Computed values

LDA predicts that trigonal Ga3As2Se in P-3m1 has a theoretical bandgap of 0.00 eV. SOGGA gives monoclinic Zr4Li in C2/m a theoretical bandgap of 0.00 eV. r²SCAN+SOC gives orthorhombic PbZrO3 in Amm2 (under uniaxial strain of +0.75% in the [001] direction) a theoretical bandgap of 2.87 eV. GFN1-xTB (tight binding) gives monoclinic SiC in P21/m (external pressure of 2.5 GPa) a theoretical bandgap of 0.00 eV. In the lab, SiC (α, P63mc) at ambient pressure shows a band gap of 2.99 eV (300 K). evGW0@r²SCAN gives tetragonal BaBiSe2F in P4/nmm (under uniaxial strain of +1.5% in the [110] direction) a theoretical bandgap of 0.75 eV. GGA-PBEsol predicts that Fe5Al2Si in Fmmm has a theoretical bandgap of 0.00 eV. DD-r²SCANH gives monoclinic P4S9 in P21/c (under uniaxial strain of -2% in the [100] direction) a theoretical bandgap of 4.11 eV. AK13 gives triclinic Cu2Ga2STe3 in P1 a theoretical bandgap of 1.03 eV. HSE predicts that Na2ScSbSe4 in P2/m has a theoretical bandgap of 1.81 eV. LDA predicts that orthorhombic NbW3C4 in Fmm2 has a theoretical bandgap of 0.00 eV. HSE predicts that tetragonal Y2AgCd in P4/mmm has a theoretical bandgap of 0.00 eV. HSE predicts that tetragonal CdMgO2 in I-42d has a theoretical bandgap of 2.66 eV. HSE predicts that rhombohedral NaBrI6 in R-3m has a theoretical bandgap of 1.97 eV. GGA-PBEsol gives rhombohedral In7PN4Sb2 in R3m a theoretical bandgap of 0.00 eV. r²SCAN gives orthorhombic Tl3AgH4 in Imm2 a theoretical bandgap of 0.18 eV. HSE12s gives monoclinic Zr2CoNiSi2 in C2/m (under uniaxial strain of -1.5% in the [100] direction) a theoretical bandgap of 0.00 eV. PBEsol+DMFT predicts that trigonal RbCoGaF6 in P-31c has a theoretical bandgap of 6.11 eV. WC gives CoNi5In2 in I4/mmm a theoretical bandgap of 0.00 eV. r²SCAN+SOC predicts that monoclinic Zr2W2N3 in C2/m (under uniaxial strain of +1.6% in the [100] direction) has a theoretical bandgap of 0.00 eV. OFR2 gives trigonal HfZrTaSe6 in P3m1 (ε_biax = +1% in the (0001) plane, all other strains zero) a theoretical bandgap of 0.00 eV. r²SCAN0+SOC gives chalcopyrite CdSiP2 (under uniaxial strain of -0.8% in the [110] direction) a theoretical bandgap of 2.84 eV. In experiments on unstrained CdSiP2 (I-42d), the band gap is 2.2 eV. LDA predicts that tetragonal Sr2HfNbSe6 in P4/mmm has a theoretical bandgap of 0.00 eV. r²SCAN predicts that hexagonal Mo4AlGeC2 in P-6m2 (ε_biax = +2.4% in the (10-10) plane) has a theoretical bandgap of 0.00 eV. BEEF-vdW gives orthorhombic Tl2Ni3Se4 in Fmmm (+2.4% shear, axes [010] and [100]) (remark: doubtful: the gap is so narrow that the bands may be crossed or inverted) a theoretical bandgap of 0.13 eV. r²SCAN gives monoclinic BiS2 in C2/m (external pressure of 2 GPa) a theoretical bandgap of 1.31 eV. Experiment gives BiS2 (C2/m) at ambient pressure an optical gap of 1.1 eV (at an unstated temperature, by UV-Vis-NIR spectroscopy). mBJ predicts that monoclinic TiZrO4 in C2/m has a theoretical bandgap of 3.96 eV. When TiZrO4 (alloy, Pbcn) is measured, the band gap is 3.65 eV (diffuse reflectance at room temperature). HISS+SOC predicts that trigonal Ti3TaCd2C2 in P3m1 (fixed Ti3TaIn2C2 cell) has a theoretical bandgap of 0.00 eV. revM11 gives monoclinic Rb2SrZn2S4 in C2/m (fixed Rb2CaZn2S4 cell) a theoretical bandgap of 8.31 eV. TASK predicts that hexagonal BaNiO3 in P63mc has a theoretical bandgap of 1.55 eV. HSE12s predicts that rhombohedral CoZrO3 in R-3 has a theoretical bandgap of 5.31 eV. PBEsol+DMFT predicts that tetragonal MnPt6Zn in P4/mmm has a theoretical bandgap of 0.00 eV. HSE predicts that tetragonal NpRu2Ge2 in I4/mmm has a theoretical bandgap of 0.00 eV.